Simulation summary

Within r²SCAN+U, FeSn(BO3)2 in R-3 is found to have a shear modulus G of 66 GPa and a Young's modulus E of 174 GPa.
Within DFT-LDA, YTa3O9 in P2_1/m, #11 is found to have a density of 8.29 g/cm3 and a decomposition energy (negative if stable) of 13 meV atom⁻¹.
Sn8(SCN)7(SeCN)F8 in Cm, #8 was studied in r²SCAN+rVV10, where its E_form equals -0.6 eV/atom.
BaPbTi2O6 in Amm2 was studied in HSE, where its net spin moment equals 0.0 μB/atom.
Within HSE, norsethite BaMg(CO3)2 in R-3c, #167 is found to have a calculated VBM–CBM gap of 6.2 eV.
LaWN3 in R3c was studied in r²SCAN, where its density equals 9.34 g/cm3, its decomposition energy (negative if stable) equals -93 meV atom⁻¹ and its cohesive energy per atom equals 6.47 eV/atom.
Within HSE, K3InP2 in Ibam is found to have an E_form of -0.4 eV/atom.
a (0001)-oriented Pb2Bi2Se5 surface in P-3m1, #164 was studied in r²SCAN+rVV10, where its γ_surf equals 0.1 J m⁻².
a (331)-oriented Ru2TiSi surface in Fm-3m, #225 was studied in r²SCAN, where its γ_surf equals 3.0 J m⁻².
Within r²SCAN, CaAl2O4 in P4122 is found to have a net spin moment of 0.0 μB/atom.
Within r²SCAN, Cu2Mn3O8 in C2/m is found to have a volume per atom of 10 Å3/atom. Experiment gives Cu2Mn3O8 (C2/m) a volume of 10.04 Å³/atom (diffraction).
Within r²SCAN, Hf2Mn12P7 in P-6, #174 is found to have a volume per atom of 13 Å3/atom.
A (10-1)-oriented surface of dolerophanite (Cu2O(SO4)) was studied in r²SCAN+U, where its ionization energy equals 7.5 eV.
pyrochlore-type Sc2Si2O7 was studied in r²SCAN, where its bulk elastic modulus equals 267 GPa.
Within r²SCAN, V6CoGe in Pm-3, #200 is found to have a density of 7.07 g/cm3, a decomposition energy (negative if stable) of 39 meV atom⁻¹, a cohesive energy per atom of 4.81 eV/atom and a DOS(EF) of 1.25 per eV per atom.
Within r²SCAN, a (001)-oriented TcIr2 surface in Cmcm, #63 is found to have an electron work function of 5.3 eV.
Within r²SCAN, the (11-20) surface of ZnCN2 in R-3m is found to have a γ_surf of 0.5 J m⁻².
Hf4ZnN2 in Cmcm was studied in r²SCAN, with faces that a learned potential relaxed and DFT didn't, where its E_f (5 nm NP, from slabs relaxed by MLIP, not DFT) equals -0.965 eV/atom.
MnIr8 in I4/mmm was studied in r²SCAN, where its shear modulus G equals 211 GPa and its Young's modulus E equals 522 GPa.
BaCaGe in Pnma, #62 was studied in r²SCAN+rVV10, where its density equals 4.22 g/cm3, its decomposition energy (negative if stable) equals -36 meV atom⁻¹ and its cohesive energy per atom equals 3.57 eV/atom.
Within r²SCAN, Ce3Cu3Sb4 in I-43d, #220 is found to have a density of 7.73 g/cm3, a decomposition energy (negative if stable) of -7 meV atom⁻¹ and a cohesive energy per atom of 4.26 eV/atom.
Within r²SCAN, Cu6ScO8 in Fm-3m, #225 is found to have a volume per atom of 13 Å3/atom.
VFeCoGa in F-43m, #216 was studied in r²SCAN, where its bulk elastic modulus equals 183 GPa.
Ba3BiMg8(PO4)8 in P-1, #2 was studied in r²SCAN0, where its calculated min. direct gap equals 4.49 eV, its density equals 3.55 g/cm3 and its decomposition energy (negative if stable) equals 34 meV atom⁻¹.